DFT results

GGA-PBEsol predicts that ordered Mg0.25Cd0.25Zn0.5 (I4/mmm, tetragonal) (cell parameters taken from MgAuZn2) has a calculated band gap E_g of 0.0 eV.
HSE gives Ga1 Pt2 Sr1 Ti1 (I-4m2, tetragonal) (-1% isotropic strain within the (001) plane) a softest optical mode frequency at q = 0 (negative if unstable) of 93.21 cm⁻¹.
r²SCAN predicts that SnGe (Pmma) (at 6 GPa) has a V/N of 26 A^3/atom.
GGA-PBEsol predicts that F6 Rb1 Ta1 (Fm-3m, cubic) (uniaxial strain ε = -1% along [001]) has a V/N of 26 A^3/atom.
HSE gives Pd1 Ta1 (P4/nmm, tetragonal) an electronic DOS in a window of about ±0.4 eV centered on the Fermi energy of 0.398 states/eV per atom.
DFT-LDA predicts that Mg2 O1 S1 (Pmmn, orthorhombic) (+0.8% isotropic strain within the (001) plane) has a calculated lowest direct bandgap of 3.033 eV.
r²SCAN-L predicts that Al1 Li1 O6 Pb1 Sn1 (R3, rhombohedral) (remark: doubtful) has a direction-averaged hole mass m_h (harmonic mean) of 2.249 m₀.
DFT-LDA predicts that Mo2SnS6 (P-3m1) (on the lattice of Hf2SnS6) has a magnetic moment of 0.0 μB/atom.
GGA-PBEsol gives ordered Ba0.25Sr0.75O (Pm-3m, cubic) (-1% isotropic strain within the (001) plane) a softest optical mode frequency at q = 0 (negative if unstable) of 56.41 cm⁻¹.
HSE predicts that L12 TaRh3 (Pm-3m) (-1.2% uniaxial strain along [110]) (remark: without LO-TO splitting) has a highest Γ-point phonon frequency of 254 cm⁻¹.
SevenNet-l3i5 (machine-learned potential) predicts that Ag1 Pt3 (P4/mmm, tetragonal) has a V/N of 16 A^3/atom. When Ag1 Pt3 (Pm-3m) is measured, the volume is 14.83 Å³/atom (diffraction).
vdW-DF-C09 gives In2 N1 P1 (R3m, rhombohedral) a calculated band gap E_g of 0.0 eV.